{"formula": "KNaGeF6", "sg": "F-43m", "xc": "SCAN", "volume per atom [Å^3/atom]": 15}
{"formula": "As4Ga3AlN8", "sg": "P3m1", "xc": "PET-OMat-S (machine-learned potential)", "volume per atom [Å^3/atom]": 15}
{"formula": "Pb2Ti2P3Cl3", "sg": "P-6m2", "case": "at 1.5 GPa", "xc": "MACE-MPA-0 (machine-learned potential)", "volume per atom [Å^3/atom]": 21}
{"formula": "rock-salt SnTe", "sg": "Fm-3m", "experiment": "volume = 31.11 Å³/atom (diffraction)", "xc": "DFT (LDA)", "volume per atom [Å^3/atom]": 31}
{"formula": "Sc2Ti2O7", "sg": "C2/m", "case": "+0.75% biaxial strain in the (010) plane", "xc": "DFT-PBEsol", "volume per atom [Å^3/atom]": 13}
{"formula": "Sc2GeSiO7", "sg": "C2/m", "case": "C2/m order with 100% unlike pairs", "xc": "rigid-ion Morse (force field)", "volume per atom [Å^3/atom]": 12}
{"formula": "cesium lanthanum sulfide (CsLaS2)", "sg": "R-3m", "xc": "PBE+D3", "volume per atom [Å^3/atom]": 33}
{"formula": "calcium silver gallium antimonide (CaAgGaSb2)", "sg": "P3m1", "xc": "DFT-PBEsol", "volume per atom [Å^3/atom]": 26}